DFT results

When In2Al4P5Sb [P3m1, No. 156] (biaxial ε∥ = +1.5%, (10-10) plane) is calculated with HSE06, the calculated band gap is 0.8 eV. Experiment gives C5H4Br2OS2 (C2/c) a = 14.903, b = 7.88, c = 7.401 Å (single crystal, 100 K, single-crystal diffraction, on the paper's own axes). When C5H4Br2OS2 [C2/c, No. 15] is calculated with r²SCAN+D3(BJ), the lattice constant a is 14.88 Å, the lattice constant b is 7.856 Å, the lattice constant c is 7.378 Å, the density is 2.429 g/cm³, the mean distance to the nearest neighbour is 1.364 Å and the β of the conventional cell is 105.4 °. When CSe2 (carbon diselenide) [Pnma, No. 62] is calculated with r²SCAN+rVV10, the formation energy is 0.7 eV per atom. We ran EV93 on Au2SiSe3 [Cmc21, No. 36] (keeping the Ag2SiSe3 lattice) and found that its calculated band gap is 1.6 eV. We ran LDA on Ti2FeIr [P4/mmm] and found that its density of states within about 0.2 eV of the Fermi level is 0.835 states/eV per atom, its mean Fermi velocity is 3.059 10⁵ m/s, its spin polarisation near the Fermi level is 32.54 % and its largest spin moment on one atom is 0.715 μB. When Sc4RhCo3 [P4/mmm, No. 123] is calculated with rSCAN, the density of states within about 0.2 eV of the Fermi level is 0.425 states/eV per atom. When Rb2GeBr3Cl2I [P1, No. 1] is calculated with HSE06, the calculated band gap is 1.1 eV. We ran HSE12s on Ta2NiMo6 [C2/m, No. 12] and found that its density of states within about 0.2 eV of the Fermi level is 0.551 states/eV per atom. When BaSrIn2P2 [P-3m1, No. 164] is calculated with MS-PBEl, the formation energy is -0.6 eV per atom. We ran HSE06 on Ga2Al4P5As [P3m1, No. 156] and found that its calculated smallest direct gap is 2.652 eV and its median energy of the optical transitions is 5.650 eV. We ran HSE06 on Ga2Se2S [Cm] (on the lattice of Sb2Se2S) (remark: doubtful: a control may not isolate what it is meant to, or may not be quite as described) and found that its calculated smallest direct gap is 1.178 eV and its hole mass (harmonic mean over directions) is 0.617 m_e. When ordered Mg0.5Hg0.5S [Cm, No. 8] is calculated with PBEsol, the formation energy is -0.8 eV per atom. We ran HISS+SOC on niobium gallium carbide MAX phase [P63/mmc, No. 194] (-0.5% strain applied along the [0001] axis) and found that its calculated band gap is 0.0 eV. We ran r2SCAN on Mn5Au [P-62m, No. 189] (remark: doubtful) and found that its bulk modulus is 82 GPa. When HfTaSnSe6 [Cm] (at 1.5 GPa) is calculated with r²SCAN+D3(BJ), the calculated band gap is 0.0 eV. When NiV2Se6 [C2/m] is calculated with HISS, the calculated band gap is 0.0 eV. We ran PET-MAD-S 1.6 (machine-learned potential) on LiAg2PCl6 [R3, No. 146] (remark: without LO-TO splitting) and found that its highest zone-center phonon is 480 cm⁻¹. When LuCuP2Se6 [P-31c, No. 163] is calculated with HSE06+D3(BJ), the calculated band gap is 1.9 eV. When Ir7Ag [Fm-3m, No. 225] is calculated with r2SCAN, the formation energy is 0.2 eV per atom. When Np2Pt2Sn [P4/mbm, No. 127] is calculated with PBEsol, the density of states within about 0.2 eV of the Fermi level is 3.121 states/eV per atom, the spin polarisation near the Fermi level is 80.27 % and the largest spin moment on one atom is 3.275 μB. We ran PBEsol on Sr4IrAg3 [R-3m, No. 166] (remark: without LO-TO splitting) and found that its highest zone-center phonon is 137 cm⁻¹. We ran HSE06 on LiLa2AgO2Se2 [P-4m2, No. 115] and found that its density is 6.202 g/cm³, its mean distance to the nearest neighbour is 2.523 Å, its lattice constant a is 4.106 Å, its lattice constant c is 9.251 Å and its mean distance from the Se site to its 4 nearest neighbours is 2.668 Å. We ran rev-vdW-DF2 on Mg2Al2Se5 [P-3m1, No. 164] (at 3 GPa) and found that its hole mass (harmonic mean over directions) is 0.595 m_e. We ran HSE12 on PdAuCu3 [C2/c, No. 15] and found that its density of states within about 0.2 eV of the Fermi level is 0.208 states/eV per atom. When LuPd4 [I4/m, No. 87] is calculated with PET-OMAD-S (machine-learned potential) (remark: without LO-TO splitting), the highest zone-center phonon is 175 cm⁻¹. When CdMnTe2 [R3m, No. 160] is calculated with PBEsol (remark: not the ground state), the volume is 32 Å³ per atom. We ran r²SCAN-L on Ag2WBr6 [R-3] (+1.5% biaxial strain in the (0001) plane) and found that its reflectance at 589 nm is 13.88 %, its refractive index at 589 nm is 1.977, its extinction coefficient at 589 nm is 0.565, its refractive index at 193 nm is 2.189 and its extinction coefficient at 193 nm is 1.026. We ran PBEsol on MgSc2N [P63/mmc, No. 194] and found that its density of states within about 0.2 eV of the Fermi level is 0.979 states/eV per atom. We ran r2SCAN on CsCN (cesium cyanide) [Pmmn, No. 59] (remark: doubtful) and found that its hole mass (harmonic mean over directions) is 2.373 m_e. When Mg2AsN3 [Cmc21, No. 36] (+3.38% [100]/[001] shear strain) is calculated with HSE06, the mean distance to the nearest neighbour is 1.872 Å, the shortest distance from As to its first shell of neighbours is 1.754 Å and the longest distance from As to its first shell of neighbours is 1.851 Å. When Cd3Hg2S4Se [I-4m2] is calculated with PBEsol (remark: doubtful: the gap is so narrow that the bands may be crossed or inverted), the calculated band gap is 0.1 eV. When ordered MgSe0.8Te0.2 [R3m, No. 160] is calculated with PET-MAD-S 1.6 (machine-learned potential), the volume is 28 Å³ per atom.